Calculated properties

In the lab, unstrained GaS (P63/mmc) shows a volume of 21.57 Å³/atom (diffraction). Within r2SCAN+D3(BJ), rhombohedral gallium(II) sulfide (space group R-3m, no. 166) (-1% uniaxial deformation along [0001]) is found to have a volume of 21.3 Å³/atom.

Within r2SCAN meta-GGA, CuPt-type InAlP2 (-2% isotropic strain within the (0001) plane) is found to have a volume of 22.3 Å³/atom.